| Formula | Symmetry | System | Functional | Remark | Result | measured |
|---|---|---|---|---|---|---|
| orthorhombic Nb2WMoSe8 | #44 | - | PBE+D3(BJ) | - | atomic volume 20.4 A^3/atom | - |
| W3S4Se2 | - | sheet, +2.4% biaxial strain in its plane | PBEsol | - | m_h* (harmonic average over directions) 2.072 m0; energy difference ΔE with respect to the unstrained lattice 17.04 meV/atom; average in-plane stress σ_2D (+ tensile, − compressive) 3.789 N/m | - |
| trigonal TiYAl2O6 | #164 | - | r2SCAN | - | total magnetic moment per atom 0.10 μ_B/atom | - |
| tetragonal W7Mo | #115 | - | optB88-vdW | - | electronic density of states near the Fermi level (within about 0.2 eV) 0.348 states/eV per atom | - |
| tetragonal TaVC2 | #123 | - | PW91 | - | formation energy per atom -0.53 eV/atom | - |
| hcp rhodium | - | - | GFN1-xTB (tight binding) | - | atomic volume 14.4 A^3/atom | Rh (Fm-3m): volume = 13.75 Å³/atom (diffraction) |
| rhombohedral In2Ga2AlN5 | #160 | +1% axial strain in the [11-20] direction | LDA | doubtful | m_h* (harmonic average over directions) 0.647 m0 | - |
| MoSO6 | Pmn21 | at 0.5 GPa | rev-vdW-DF2 | - | lattice parameter along the a axis 3.078 angstrom; cell length b 16.81 angstrom; unit-cell edge length c 4.146 angstrom; ρ_calc 3.469 g/cm3; nearest-neighbor distance averaged over all atoms 1.638 angstrom; shortest Mo nearest-neighbour distance 1.695 angstrom | - |
| rhombohedral ScInN2 | #166 | -1.5% axial strain in the [0001] direction | optB88-vdW | - | calculated lowest direct band-gap energy E_dir 2.361 eV | - |
| InBSb2 | P3m1 | - | PET-OMat-S (machine-learned potential) | - | atomic volume 25.9 A^3/atom | - |
| monoclinic GaSc2BN4 | #6 | same cell size and shape as GaAl2BN4 | PBE | - | calculated lowest direct band-gap energy E_dir 2.709 eV | - |
| Sc2AlGaO6 | Cm | +2.4% biaxial strain in the (010) plane, other dimensions held | optB88-vdW | - | calculated energy gap 2.55 eV | - |
| trigonal In6SbAs2P3 | #157 | - | PBE | - | lowest optical phonon frequency at Γ (imaginary shown as negative) 42.86 1/cm | - |
| trigonal TiMo3C4 | #156 | - | WC | doubtful: it includes the strain energy of another functional's geometry | formation energy per atom 0.04 eV/atom | - |
| phosphorus | - | sheet | HSEsol | - | conduction band minimum below the vacuum level 3.96 eV | - |
| trigonal In2AlPAs2 | #156 | - | PBEsol | - | formation energy per atom -0.26 eV/atom | - |
| molybdenum diselenide | - | sheet | PBEsol | - | nearest-neighbor distance averaged over all atoms 2.537 angstrom; out-of-plane distance between the outermost atoms 3.457 angstrom; lattice parameter along the a axis 3.217 angstrom; mean bond length between the Mo site and its 6 nearest neighbours 2.537 angstrom | - |
| trigonal Zn4SeTe3 | #156 | - | WC | - | effective mass of electrons 0.07 m0 | - |
| Fe3Al2VO8 | C2/m | - | PBE+U | - | total magnetic moment per atom 0.21 μ_B/atom | - |
| tetragonal potassium tetrafluoroiodate | #140 | - | PBEsol+D3(BJ) | - | calculated lowest direct band-gap energy E_dir 2.966 eV | - |
| tetragonal Zn2STe | #115 | - | Stillinger-Weber (force field) | - | K_0 89 GPa | - |
| rocksalt cesium bromide | #225 | - | PBEsol | - | ρ_calc 3.789 g/cm3; nearest-neighbor distance averaged over all atoms 3.599 angstrom; lattice parameter along the a axis 7.199 angstrom; smallest separation between any cesium atom and another atom 3.599 angstrom | a = 7.23 Å (β, rock-salt); CsBr (phase not stated): density = 4.44 g/cm³ (cubic) |
| orthorhombic ZrVN2 | #25 | same cell size and shape as NbVN2 | PBE | - | calculated energy gap 0.00 eV | - |
| tetragonal Cs2ClBr | #123 | -1.5% isotropic strain within the (001) plane | r2SCAN | - | calculated lowest direct band-gap energy E_dir 5.480 eV | - |